MACE-MPA-0 (machine-learned potential) predicts that ordered CdS0.5Se0.5 (space group I41/amd) has a volume of 22.3 Å³/atom. GGA-PBEsol gives PdNi2S4 (space group Cmmm) (at a pressure of 6 GPa) (remark: without LO-TO splitting) a highest zone-center phonon of 322 cm-1. BLYP gives Zn3Pd6Mo2Cr (space group Cmmm) (remark: not the ground state) a density of states within about 0.4 eV of the Fermi level of 0.594 states/eV per atom, a spin polarisation near the Fermi level of 27.09 % and a largest spin moment on one atom of 3.009 μB. r2SCAN+D3(BJ) gives ZnBeI2Br2 (space group C2) (remark: doubtful) an electron effective mass of 0.88 m_e. EAM (force field) gives WMo2 (space group P-1) (-3% biaxial strain in the (010) plane) a lowest optical phonon at the zone centre (negative if imaginary) of 118.2 cm⁻¹. r2SCAN+rVV10 gives Ge (space group Cmcm) a volume of 22.7 Å³/atom. When Ge (Fd-3m) is measured, the volume is 22.64 Å³/atom (298 K, diffraction). SG4 gives CaPS3 (space group R-3) a mean electronic relative permittivity of 4.652, a long-wavelength refractive index (mean over directions) of 2.157 and a birefringence (extraordinary less ordinary index) of -0.319. HSE predicts that ordered Al0.5In0.5As0.5Sb0.5 (space group R3m) (remark: doubtful: it includes the strain energy of another functional's geometry) has a formation energy of -0.35 eV/atom. AM05 predicts that CaBaPCl (space group R3m) has a theoretical smallest direct gap of 1.577 eV. r2SCAN+rVV10 gives Ge4F4I3Br (space group Cm) an electron effective mass of 0.52 m_e. AK13 predicts that K2Na2SSe (space group P4mm) has a median energy of the optical transitions of 8.511 eV. WC predicts that Pt3S2 (space group R32) has a density of states within about 0.2 eV of the Fermi level of 0.350 states/eV per atom. GGA-PBEsol gives InKSi2O6 (space group C2/c) a mean electronic relative permittivity of 3.151 and a long-wavelength refractive index (mean over directions) of 1.775. r²SCAN gives ordered Mg0.75Zn0.25O (space group Pmmm) a lattice constant a of 2.985 Å, a lattice constant b of 4.213 Å, a lattice constant c of 5.963 Å, a density of 4.479 g/cm³ and a mean distance to the nearest neighbour of 2.098 Å. HSE gives WNb3O8 (space group Pm-3m) (+1.6% strain applied along the [111] axis) a lowest optical phonon at the zone centre (negative if imaginary) of -463.9 cm⁻¹. DFT-LDA predicts that Co2RhNb (space group P4/mmm) has a bulk modulus of 286 GPa. GGA-PBEsol predicts that InIrBe4 (space group F-43m) has a formation energy of -0.25 eV/atom. DFT-LDA predicts that SrNa2AsF (space group P4/mmm) has an electron effective mass of 0.12 m_e. HSE predicts that Ag5Pt (space group P2/m) has a volume of 17.1 Å³/atom. MACE-MPA-0+D3(BJ) (machine-learned potential) gives AgScCa2O4 (space group P4/mmm) a lowest optical phonon at the zone centre (negative if imaginary) of -109.0 cm⁻¹. HSE gives Zn4SnSe5 (space group I-4) a density of 5.018 g/cm³, a mean distance to the nearest neighbour of 2.519 Å, a lattice constant a of 9.278 Å, a lattice constant c of 5.960 Å and a mean distance from the Zn site to its 4 nearest neighbours of 2.486 Å. PET-OMat-S (machine-learned potential) predicts that AuPt (space group Pm-3m) (remark: without LO-TO splitting) has a highest zone-center phonon of 142 cm-1. optB88-vdW gives W3Te5S (space group Cm) a lowest optical phonon at the zone centre (negative if imaginary) of 44.18 cm⁻¹. DFT-LDA gives Pt2CuAl5 (space group Pm) (on the lattice of Ni2CuAl5) a density of states within about 0.2 eV of the Fermi level of 0.280 states/eV per atom.